Calculated properties

1. BaTaNb2O6 (space group Amm2): MACE-MPA-0 (machine-learned potential) volume 14 Å³/atom
2. rhombohedral Al$_{5}$P$_{2}$As$_{3}$ (space group R3m), biaxially strained by -1% in the (0001) plane: GFN1-xTB (tight binding) volume 21 Å³/atom
3. CsCl-type TiRu: WC volume 14 Å³/atom; vs experimental value: volume 14.47 Å³/atom (diffraction)
4. rhombohedral potassium metaniobate: PET-OMAD-S (machine-learned potential) volume 13 Å³/atom; vs experimental value: KNbO3 (P4mm): volume 12.98 Å³/atom (diffraction)
5. L12 Pd$_{3}$Sn, +0.5% axial strain in the [111] direction: GGA-PBEsol volume 16 Å³/atom; vs experimental value: unstrained Pd3Sn (Pm-3m): volume 15.61 Å³/atom (diffraction)
6. B1 lithium bromide: PBE+D3(BJ) volume 19 Å³/atom; vs experimental value: volume 20.81 Å³/atom (diffraction)
7. trigonal Li$_{2}$AuCl$_{3}$ (space group P-3m1): PBE+D3 volume 18 Å³/atom
8. cubic Ca$_{4}$Te$_{3}$Se (space group Pm-3m): GGA-PBEsol volume 30 Å³/atom